First-principles data

monoclinic SnSi2N4 [Cc, No. 9], nitrogen-site oxygen (O_N) (site 2 of 4), substitution level 1/16 by HSE06 hybrid DFT -> calculated maximum bandgap in the neighbourhood of the Fermi energy 1.465 eV, calculated highest occupied to lowest unoccupied eigenvalue gap 0.942 eV, total spin moment per cell 1 μB, largest local magnetic moment (spin contribution) 0.317 μB
wurtz-stannite Cu2HgSiS4, copper-site tin (Sn_Cu), substitution level 1/8 by HSE06 hybrid DFT -> calculated maximum bandgap in the neighbourhood of the Fermi energy 1.305 eV, calculated highest occupied to lowest unoccupied eigenvalue gap 0.000 eV
orthorhombic strontium copper fluoride Sr2CuF6 [Cmce, No. 64], copper-site gold (Au_Cu), substitution level 1/4 by DD-RSH-CAM (remark: doubtful) -> calculated maximum bandgap in the neighbourhood of the Fermi energy 7.469 eV
tetragonal MgCu2GeTe4 [I-42m, No. 121], tellurium-site arsenic (As_Te), dopant: As, 5% by r2SCAN meta-GGA -> calculated maximum bandgap in the neighbourhood of the Fermi energy 0.342 eV, calculated highest occupied to lowest unoccupied eigenvalue gap 0.000 eV
MgPb4Se5 [C2/m], neutral Se-on-Pb antisite (site 1 of 2), 30-atom cell by r2SCAN meta-GGA -> calculated maximum bandgap in the neighbourhood of the Fermi energy 0.585 eV, calculated highest occupied to lowest unoccupied eigenvalue gap 0.585 eV
chalcopyrite zinc germanium phosphide [I-42d, No. 122], germanium-site silver (Ag_Ge), substitution level 1/8 by HSE06 hybrid DFT (remark: doubtful: the moment doesn't fit the electron count, so bands are partly filled on this k-mesh) -> calculated maximum bandgap in the neighbourhood of the Fermi energy 1.149 eV, calculated highest occupied to lowest unoccupied eigenvalue gap 0.000 eV, total spin moment per cell 0.750 μB, largest local magnetic moment (spin contribution) 0.083 μB; vs measured: undoped ZnGeP2 (chalcopyrite, I-42d): band gap 2.2 eV (298 K)
rhombohedral sodium lanthanum niobium oxide NaLa2NbO6 [R3, No. 146], neutral antisite niobium on the lanthanum sublattice (Nb_La) (site 2 of 2), supercell size: 30 atoms by DD-r²SCANH (remark: doubtful) -> calculated maximum bandgap in the neighbourhood of the Fermi energy 2.695 eV
powellite (calcium molybdate), oxygen-site germanium (Ge_O), substitution level 1/16 by HSE03 -> calculated maximum bandgap in the neighbourhood of the Fermi energy 2.068 eV, calculated highest occupied to lowest unoccupied eigenvalue gap 1.224 eV; vs measured: undoped CaMoO4 (tetragonal scheelite, I41/a): band gap 4.5 eV (single crystal, optical absorption)
SnHfGe2O7 [C2], Ga substituting for Ge, 16.7% Ga by GW (G0W0 from HSE06) (remark: doubtful) -> calculated maximum bandgap in the neighbourhood of the Fermi energy 2.348 eV
rhombohedral lanthanum bismuth aluminum oxide LaBiAl2O6 [R3, No. 146], neutral antisite lanthanum on the aluminum sublattice (La_Al) (site 2 of 2), supercell size: 40 atoms by WC -> calculated maximum bandgap in the neighbourhood of the Fermi energy 2.863 eV, calculated highest occupied to lowest unoccupied eigenvalue gap 2.863 eV
Mg3Pb4S7 [R-3m], neutral S vacancy (site 2 of 4), 42-atom cell by HISS+SOC -> calculated maximum bandgap in the neighbourhood of the Fermi energy 0.365 eV, calculated highest occupied to lowest unoccupied eigenvalue gap 0.365 eV
monoclinic ordered Ge0.3125Si0.6875 [Cm, No. 8], silicon-site lead (Pb_Si) (site 11 of 11), substitution level 1/22 by SCAN0 -> calculated maximum bandgap in the neighbourhood of the Fermi energy 1.742 eV, calculated highest occupied to lowest unoccupied eigenvalue gap 1.742 eV
rhombohedral Ca2SCl2 [R-3m, No. 166], sulfur-site oxygen (O_S), substitution level 1/7 by GAM -> calculated maximum bandgap in the neighbourhood of the Fermi energy 3.914 eV, calculated highest occupied to lowest unoccupied eigenvalue gap 3.914 eV
orthorhombic SnSSe [I2_12_12_1, No. 24], selenium-site arsenic (As_Se), dopant: As, 10% by PBE0-1/3 -> calculated maximum bandgap in the neighbourhood of the Fermi energy 3.214 eV, calculated highest occupied to lowest unoccupied eigenvalue gap 3.214 eV, total spin moment per cell 1 μB, largest local magnetic moment (spin contribution) 0.425 μB; vs measured: SnSSe (alloy, P-3m1): band gap 1.59 eV (nanostructure, diffuse reflectance)
In5Al3P7Sb [Pm], neutral Al-on-In antisite (site 2 of 5), 32-atom cell by HSE06 hybrid DFT -> calculated maximum bandgap in the neighbourhood of the Fermi energy 1.463 eV, calculated highest occupied to lowest unoccupied eigenvalue gap 1.463 eV
tetragonal Bi2OS2 [P4/nmm, No. 129], bismuth-site antimony (Sb_Bi) (4-fold site), dopant: Sb, 25% by rVV10 (remark: doubtful) -> calculated maximum bandgap in the neighbourhood of the Fermi energy 0.773 eV, calculated highest occupied to lowest unoccupied eigenvalue gap 0.773 eV; vs measured: Bi2OS2 (P4/nmm): optical gap 0.99 eV (from a Tauc plot that assumes a direct transition, at an unstated temperature, by diffuse reflectance, on a powder)
CuI, neutral I vacancy in a sheet, 36-atom cell by HISS -> calculated maximum bandgap in the neighbourhood of the Fermi energy 1.614 eV, calculated highest occupied to lowest unoccupied eigenvalue gap 0.931 eV, total spin moment per cell 1 μB, largest local magnetic moment (spin contribution) 0.161 μB
monoclinic magnesium zinc oxide Mg3Zn4O7 [C2, No. 5], oxygen-site nitrogen (N_O) (site 3 of 4), substitution level 1/14 by DFT (PBEsol) -> calculated maximum bandgap in the neighbourhood of the Fermi energy 1.167 eV, calculated highest occupied to lowest unoccupied eigenvalue gap 0.137 eV
monoclinic potassium zinc oxide K2Zn3O4 [C2/c, No. 15], neutral zinc vacancy defect (v_Zn) (site 1 of 2), supercell size: 36 atoms by EV93 (remark: doubtful: the moment doesn't fit the electron count, so bands are partly filled on this k-mesh) -> calculated maximum bandgap in the neighbourhood of the Fermi energy 2.182 eV, calculated highest occupied to lowest unoccupied eigenvalue gap 0.000 eV
CsFeMo2O8 [P-3] by r²SCAN+rVV10 (remark: not the ground state) -> calculated maximum bandgap in the neighbourhood of the Fermi energy 1.933 eV, calculated highest occupied to lowest unoccupied eigenvalue gap 1.933 eV
cubic magnesium tin oxide Mg6SnO8 [Fm-3m, No. 225], oxygen-site sulfur (S_O) (6-fold site), dopant: S, 12.5% by DFT-LDA -> calculated maximum bandgap in the neighbourhood of the Fermi energy 2.917 eV, calculated highest occupied to lowest unoccupied eigenvalue gap 2.917 eV
rock-salt lead telluride, tellurium-site sulfur (S_Te), substitution level 1/16 by mBJ -> calculated maximum bandgap in the neighbourhood of the Fermi energy 1.182 eV, calculated highest occupied to lowest unoccupied eigenvalue gap 1.182 eV; vs measured: undoped PbTe (rock salt, Fm-3m): band gap 0.19 eV (4 K, earlier experiment)
monoclinic rubidium thallium cadmium selenide RbTlCdSe2 [C2/m, No. 12], selenium-site chlorine (Cl_Se) (3-fold site), substitution level 1/12 by r2SCAN meta-GGA -> calculated maximum bandgap in the neighbourhood of the Fermi energy 1.599 eV, calculated highest occupied to lowest unoccupied eigenvalue gap 0.000 eV
B-type Sc2O3 [C2/m], Fe substituting for Sc (site 3 of 3), 1 in 12 by TM -> calculated maximum bandgap in the neighbourhood of the Fermi energy 1.074 eV, calculated highest occupied to lowest unoccupied eigenvalue gap 1.074 eV; vs measured: undoped Sc2O3 (cubic, Ia-3): band gap 6.0 eV
3R-silver gallium oxide, gallium-site lead (Pb_Ga), substitution level 1/13 by SG4 (remark: doubtful) -> calculated maximum bandgap in the neighbourhood of the Fermi energy 0.301 eV; vs measured: undoped AgGaO2 (R-3m): optical gap 2.4 eV (powder, optical onset)
monoclinic strontium magnesium tin nitride SrMg3SnN4 [Cm, No. 8], neutral magnesium vacancy defect (v_Mg) (site 3 of 3), supercell size: 27 atoms by mBJ (remark: doubtful) -> calculated maximum bandgap in the neighbourhood of the Fermi energy 0.944 eV
monoclinic Li2GeZrSe4 [P2/m, No. 10], selenium-site phosphorus (P_Se) (next to 1 Ge, 3 Li and 2 Zr), substitution level 1/16 by HSE06 hybrid DFT -> calculated maximum bandgap in the neighbourhood of the Fermi energy 0.350 eV, calculated highest occupied to lowest unoccupied eigenvalue gap 0.000 eV
Y2O2BrI [P4mm], Se substituting for Br, 1 in 4 by HSE06+D3(BJ) -> calculated maximum bandgap in the neighbourhood of the Fermi energy 3.009 eV, calculated highest occupied to lowest unoccupied eigenvalue gap 1.198 eV, total spin moment per cell 1 μB
hexagonal lanthanum lutetium scandium oxide La2LuScO6 [P-6m2, No. 187], oxygen-site fluorine (F_O) (next to 3 Lu), substitution level 1/24 by DD-r²SCANH (remark: doubtful: the cell, or its vacuum, may be too small for this result) -> calculated maximum bandgap in the neighbourhood of the Fermi energy 3.031 eV, calculated highest occupied to lowest unoccupied eigenvalue gap 2.213 eV
monoclinic ordered InTe0.25Se0.375S0.375 [Pm, No. 6], neutral indium vacancy defect (v_In) (site 4 of 8), supercell size: 32 atoms by rVV10 -> calculated maximum bandgap in the neighbourhood of the Fermi energy 0.275 eV, calculated highest occupied to lowest unoccupied eigenvalue gap 0.000 eV
rhombohedral ordered Ga0.4Al0.6P0.4Sb0.6 [R3m, No. 160] by HSE06 hybrid DFT -> calculated maximum bandgap in the neighbourhood of the Fermi energy 1.010 eV, calculated highest occupied to lowest unoccupied eigenvalue gap 1.010 eV
orthorhombic Rb2AsH [Cmcm, No. 63] by vdW-DF3-opt2 -> calculated maximum bandgap in the neighbourhood of the Fermi energy 0.727 eV, calculated highest occupied to lowest unoccupied eigenvalue gap 0.727 eV